Simulation summary

DFT-PBEsol predicts that CrCoB₂ [Amm2] has a net moment of 0.0 μB per atom. DFT (r2SCAN) gives NaRe₂O₆ [Fm3̄m] a net moment of 0.0 μB per atom. DFT (r2SCAN) gives Cs2NaYbBr6 [Fm-3m] a net moment of 0.0 μB per atom. DFT (r2SCAN) gives CsK₂Cd₃P₃ [P6̄2m] a net moment of 0.0 μB per atom. DFT (r2SCAN) gives MgHg(SeO₃)₂ [P2₁/c] a net moment of 0.0 μB per atom. DFT (r2SCAN) predicts that Li₃YCl₆ [P3̄1m] has a net moment of 0.0 μB per atom. r2SCAN+rVV10 gives Ti₃W₂O₁₁Cl₂ [P1] a net moment of 0.0 μB per atom. DFT (r2SCAN) predicts that Hf₃BN [Cmcm] has a net moment of 0.0 μB per atom. DFT (r2SCAN) predicts that YbTaO₄ [C2/c] (remark: the magnetic order is undecided) has a net moment of 0.2 μB per atom. Experiment gives YbTaO4 (M' monoclinic, P2/c) a saturation moment per atom of 0.249 μB (powder, isothermal magnetization up to 14 T). DFT (r2SCAN) gives K₃OsO₆ [P2₁] (remark: the magnetic order is undecided) a net moment of 0.1 μB per atom. r2SCAN+rVV10 gives CuC₄N₃ [C2/m] a net moment of 0.0 μB per atom. DFT (r2SCAN) predicts that ZnIrF₇ [P1̄] (remark: the magnetic order is undecided) has a net moment of 0.0 μB per atom.